{"compound": "In2Al3PAs4", "space_group": "I-4m2", "system": "+3.6% shear strain between [001] and [100]", "method": "GGA-PBEsol", "energy relative to the unstrained cell [meV/atom]": 4.350, "shear stress [GPa]": 1.595}
{"compound": "HfS2 (hafnium disulfide)", "space_group": "P6_3mc", "method": "rVV10", "remark": "without LO-TO splitting", "top optical phonon [cm-1]": 323, "measured": "HfS2 (P-3m1): highest zone-centre phonon = 338 cm⁻¹ (Raman at room temperature)"}
{"compound": "B2 ruthenium monosilicide", "system": "+3.38% shear strain between [110] and [001]", "method": "HISS", "remark": "without LO-TO splitting", "top optical phonon [cm-1]": 281}
{"compound": "AlBN2", "space_group": "R3m", "method": "PBEsol on HSE06 bands with spin–orbit coupling", "electron mobility at 300 K (mean over directions) [cm²/(V s)]": 254.7, "electron mobility at 300 K (in the basal plane) [cm²/(V s)]": 222.0, "electron mobility at 300 K (along c) [cm²/(V s)]": 320.1}
{"compound": "TaRuAl", "space_group": "P-62m", "method": "GGA-PBEsol", "density of states within about 0.2 eV of the Fermi level [states/eV per atom]": 0.522, "shear modulus (Hill average) [GPa]": 80.36, "Young's modulus (Hill average) [GPa]": 214.5, "elastic constant C11 [GPa]": 340.4, "elastic constant C12 [GPa]": 190.7, "elastic constant C13 [GPa]": 149.7}
{"compound": "K2ScSbTe2S2", "space_group": "P2/m", "method": "SevenNet-0+D3(BJ) (machine-learned potential)", "remark": "doubtful: the cell and its end members may not have kept one structure", "energy of mixing from K2ScSbTe4 and K2ScSbS4 in the P2/m structure [meV/atom]": 81.84}
{"compound": "CdHfN2", "space_group": "I4_1/amd", "system": "on the lattice of MgHfN2", "method": "HSE", "theoretical band gap [eV]": 1.54}
{"compound": "BaPt4Cd", "space_group": "F-43m", "method": "GGA-PBEsol", "Poisson's ratio (Hill average)": 0.353, "longitudinal speed of sound in a polycrystal [km/s]": 3.766, "transverse speed of sound in a polycrystal [km/s]": 1.797, "elastic Debye temperature [K]": 225.3}